1T-stannic selenide by GW (G₀W₀@PBE) -> calculated band gap 0.72 eV; vs experimental value: band gap 0.97 eV (CdI2 type, single crystal, 300 K, indirect, forbidden transitions, optical absorption edge)
CuCrO2 (C2/m), +1% biaxial strain in the (001) plane by DFT-r2SCAN -> calculated band gap 1.89 eV; vs experimental value: unstrained CuCrO2 (R-3m): band gap 3.2 eV
TiCoAgAl (P4mm, #99), (001) in-plane biaxial strain of -1.2% by WC -> calculated band gap 0.00 eV
Co<sub>3</sub>NiSi<sub>4</sub> (R3, #146), using the Co<sub>3</sub>PdSi<sub>4</sub> cell parameters by DFT-PBE -> calculated band gap 0.00 eV
K2CuSb (Cmcm), +2% biaxial strain in the (001) plane, other dimensions held by PBE0 -> calculated band gap 2.35 eV
CsKPtF<sub>6</sub> (F-43m, #216), uniaxial strain ∥ [111]: +3%, transverse dimensions constant by rSCAN -> calculated band gap 3.23 eV
cubic strontium zirconium trioxide (Pm-3m, #221) by GW (G₀W₀@PBE) -> calculated band gap 5.01 eV
HfPt3Te8 (C2/m) by DFT-HSE06 -> calculated band gap 0.00 eV
boron orthophosphate (I222, #23), +1.5% axial strain in the [100] direction by HSE06@PBE -> calculated band gap 7.82 eV
KTaO3 (Cmcm) by HSE06@PBE -> calculated band gap 5.86 eV; vs experimental value: KTaO3 (Pm-3m): band gap 3.5 eV (n-type)
GeBi<sub>2</sub>STe<sub>3</sub>, sheet, uniaxial strain ε<sub>yy</sub> = +1.5%, y in-plane and ⊥ shortest lattice vector by DFT-HSE06 -> calculated band gap 0.45 eV
lanthanum scandium oxide (P3m1, #156) by DFT-PBEsol -> calculated band gap 3.43 eV; vs experimental value: LaScO3 (Pnma): band gap 6.0 eV (onset of optical conductivity)
TiMoN2 (P-6m2), on the lattice of ZrMoN2 by DFT-r2SCAN -> calculated band gap 0.00 eV
lithium metaniobate (C2/m, #12) by DFT (LDA) -> calculated band gap 3.28 eV; vs experimental value: LiNbO3 (ferroelectric, congruent, R3c): optical gap 3.94 eV (UV-VIS absorption)
B1 rubidium bromide, at 4 GPa by HSE06@PBE -> calculated band gap 5.87 eV; vs experimental value: RbBr (rock salt, Fm-3m) at ambient pressure: band gap 7.2 eV (mostly low-temperature values)
CrGaS<sub>2</sub>Cl<sub>2</sub> (Pmm2, #25), using the CrGaS<sub>2</sub>Br<sub>2</sub> cell parameters by HSEsol -> calculated band gap 1.53 eV
Ga<sub>2</sub>PN (P-4m2, #115) by HSEsol -> calculated band gap 0.26 eV
GaB<sub>3</sub>SbAs<sub>3</sub> (R3m, #160) by DFT-HSE06 (remark: doubtful: the step to a band edge, which was taken from another method's bands, may not hold here) -> calculated band gap 0.41 eV
ordered Ge<sub>0.625</sub>Si<sub>0.375</sub> (R3m, #160), uniaxial strain ∥ [0001]: +2.25%, transverse dimensions constant by B3PW91 -> calculated band gap 1.40 eV
Ga<sub>6</sub>N<sub>2</sub>As<sub>3</sub>Sb (P3m1, #156) by DFT (LDA) -> calculated band gap 0.00 eV
ordered Al<sub>0.625</sub>In<sub>0.125</sub>Ga<sub>0.25</sub>Sb<sub>0.25</sub>As<sub>0.75</sub> (Pm, #6), uniaxial strain ∥ [010]: +2%, transverse dimensions constant by HSEsol -> calculated band gap 1.32 eV
Y<sub>2</sub>CoGa<sub>8</sub> (P4/mmm, #123), +1% axial strain in the [001] direction by DFT-PBE -> calculated band gap 0.00 eV
hexagonal chromium disilicide, biaxially strained by -2.25% in the (0001) plane, cell otherwise fixed by DFT-HSE06 -> calculated band gap 1.44 eV; vs experimental value: unstrained CrSi2 (P6222): band gap 0.3 eV (approximate value)
ordered Si<sub>0.5</sub>Sn<sub>0.5</sub> (P3m1, #156) by HSE06@PBE -> calculated band gap 0.71 eV